First-principles data

formula	symmetry	case	theory	remark	result	measured
hexagonal yttrium oxide	P-3m1, No. 164	-	PET-OMAD-S (machine-learned potential)	-	C44 79.57 GPa; Voigt-Reuss-Hill Poisson ratio ν_VRH 0.352; isotropic aggregate VP 6.117 km/s; transverse sound velocity vt of the polycrystalline aggregate 2.924 km/s; θD from the mean sound velocity 413.9 K	Y2O3 (Ia-3): Poisson's ratio 0.307 (single crystal, Brillouin scattering), transverse speed of sound 3.67 km/s (polycrystal, 99.99% dense, ultrasonic pulse-echo), Debye temperature 460 K (approximate); Y2O3 (cubic, Ia-3): longitudinal speed of sound 6.66 km/s (polycrystal, 298 K, resonance)
CaMg2As2	P-3m1	-	WC	-	harmonic average of the effective mass of holes over crystal directions 0.236 m_e	-
hexagonal indium nitride	-	-	PBE0	-	calculated bandgap 1.4 eV	band gap 0.7 eV (300 K, direct)
tantalum titanium carbide TaTiC2	P-4m2, No. 115	-	DFT-PBEsol	-	resistivity–mean free path product in the basal plane 12.72 10⁻¹⁶ Ω m²; c-axis resistivity scaling figure of merit (ρ0λ) 12.78 10⁻¹⁶ Ω m²	-
In2AlN3	I-4m2	+3.6% uniaxial strain along [001], other dimensions held	DFT-PBEsol	-	calculated bandgap 0.3 eV	-
Ga2AlSbAs2	I-4m2, No. 119	-	DFT-PBEsol	doubtful: the gap is so narrow that the bands may be inverted	electron effective mass m* 0.03 m_e	-
rock-salt tin telluride	Fm-3m, No. 225	under 6 GPa	DFT-PBEsol	-	a-axis length 6.078 Å; ρ 7.288 g/cm³; average distance from each atom to its closest neighbor 3.039 Å; shortest Sn–neighbor distance in the first coordination shell 3.039 Å; maximum first-shell bond length around tin 3.039 Å; (V − V0)/V0 -9.630 %	SnTe (Fm-3m) at ambient pressure: a = 6.32 Å (diffraction), density 6.45 g/cm³ (298 K)
ordered Zn0.5Cd0.5Se	P-4m2, No. 115	-	DFT-PBE	-	mean atomic volume 26 Å³ per atom	-